Simulation summary

Task: estimate the r2SCAN result for Pd2AsSe(001) (space group P21/c) (11.4 Å thick film).
Answer: density of states N(E) averaged over approximately EF ± 0.2 eV 0.444 states/eV per atom

Task: estimate the r2SCAN+D4 result for a Zn_Bi center in bismuth oxyselenide (space group I4/mmm) (substituted fraction x = 1/10).
Answer: max. atomic spin moment ms 0.193 μB

Q: What does HSE06+D3(BJ) give for an As_Te center in 1T-silicon ditelluride (substituted fraction x = 1/36) (remark: doubtful: it includes the strain energy of another functional's geometry)?
A: The substitution energy E_sub is 0.68 eV.

Task: estimate the HSE06 result for a Sn_Pd (q = 0) center (next to 3 Sn and 6 Y) in YPdSn intermetallic (space group P31m) (27-atom host supercell, chemical potentials taken from the elemental phases) (remark: doubtful: it includes the strain energy of another functional's geometry).
Answer: E_f 1.89 eV

Task: estimate the rev-vdW-DF2 result for TaWMo intermetallic (space group Fmm2) (remark: doubtful: it includes the strain energy of another functional's geometry).
Answer: heat of formation -0.08 eV atom⁻¹

Q: What does LDA give for Tl2ZnSiTe4(100) (space group I-42m) (16.7 Å thick film) (remark: doubtful: it includes the strain energy of another functional's geometry)?
A: The specific surface energy is 0.26 J/m².

Q: What does vdW-DF-cx give for the (10-10) surface of IrPt2 intermetallic (space group P-3m1) (21.5 Å thick film)?
A: The density of states N(E) averaged over approximately EF ± 0.2 eV is 1.502 states/eV per atom.

Task: estimate the HSE06 result for the (100) surface of rhodium silver fluoride RhAg2F8 (space group C2/m) (14.5 Å thick film).
Answer: calculated band gap 0.00 eV

Q: What does MS-B86bl give for V8Ga4BC3 (space group R3m) (remark: doubtful: it includes the strain energy of another functional's geometry)?
A: The energy of mixing ΔE_mix (reference states: V2GaC and V2GaB, both in space group R3m) is -5.693 meV atom⁻¹.

Q: What does rVV10 give for NbAsSe5 (space group P21/m) (remark: without LO-TO splitting)?
A: The highest Γ-point phonon frequency is 282 cm-1.

Task: estimate the r2SCAN result for In3PAs2(100) (space group Imm2) (6.4 Å thick film).
Answer: average nearest-neighbour interatomic distance 2.576 Å, slab thickness d between the centres of the outermost atoms 4.809 Å and smallest interatomic separation 2.519 Å

Q: What does r2SCAN give for a Cl_S center in barium gold tin sulfide BaAu2SnS4 (space group I222) (substituted fraction x = 1/16)?
A: The lattice parameter a is 6.654 Å, the unit-cell parameter b is 7.923 Å, the c lattice constant is 8.237 Å, the average of the 2 shortest interatomic distances from the doping site is 2.698 Å and the lattice volume change on a per-atom basis is 1.277 %.

Task: estimate the r2SCAN result for a Hg_Ga center (site 2 of 2) in calcium gallium oxide CaGa4O7 (space group C2/c) (substituted fraction x = 1/8).
Answer: lattice parameter a 13.17 Å, unit-cell parameter b 9.202 Å, c lattice constant 5.699 Å, average of the 4 shortest interatomic distances from the doping site 2.186 Å and lattice volume change on a per-atom basis 2.635 %

Q: What does PBEsol give for the (100) surface of Pt7Ag5 intermetallic (space group P2/m) (11.9 Å thick film)?
A: The vacuum work function is 5.31 eV.

Q: What does r2SCAN+D3(BJ) give for SnI2O6F2 (space group P21)?
A: The calculated direct gap Eg,dir is 4.082 eV.
In the lab, SnI2O6F2 (P21) shows a band gap of 4.08 eV.

Task: estimate the MACE-MPA-0 (machine-learned potential) result for Rb4K2AsP (space group C2/m).
Answer: polycrystalline transverse sound velocity 1.676 km s⁻¹ and θD from elastic constants 162.1 K

Q: What does HISS+SOC give for KCaBrI2(100) (space group P21/m) (17.5 Å thick film)?
A: The electron affinity (EA) is 1.91 eV.

Task: estimate the PBEsol result for the (10-10) surface of ZrCu2Ga intermetallic (space group P63/mmc) (10.8 Å thick film).
Answer: calculated band gap 0.00 eV

Task: estimate the PBEsol+DMFT result for the (101) surface of yttrium iron boride YFeB (space group P4/nmm) (12.7 Å thick film).
Answer: largest screened d-shell local moment in the paramagnetic phase 0.466 μB, maximum equal-time d-shell moment 1.775 μB and QP mass enhancement 1.319

Q: What does PBEsol give for Mo2Al2B7C (space group Fmm2) (close pair)?
A: The density of states N(E) averaged over approximately EF ± 0.4 eV is 0.280 states/eV per atom and the defect pairing energy (negative when pairing is favourable) is 0.566 eV.

Task: estimate the HSE06 result for alpha-UB2C.
Answer: density of states N(E) averaged over approximately EF ± 0.2 eV 0.662 states/eV per atom

Task: estimate the HSE06 result for the (11-20) surface of CaPdAgZn intermetallic (space group R3m) (6.6 Å thick film).
Answer: vacuum work function 3.84 eV

Task: estimate the LDA result for a v_Sr (q = 0) center in SrPtZn intermetallic (space group P4/nmm) (24-atom simulation cell).
Answer: density of states N(E) averaged over approximately EF ± 0.4 eV 0.345 states/eV per atom

Q: What does r2SCAN+D3(BJ) give for a two-dimensional crystal of RhNbSe2Te2 (space group Pm) (1 monolayer) (remark: doubtful)?
A: The IP is 5.20 eV.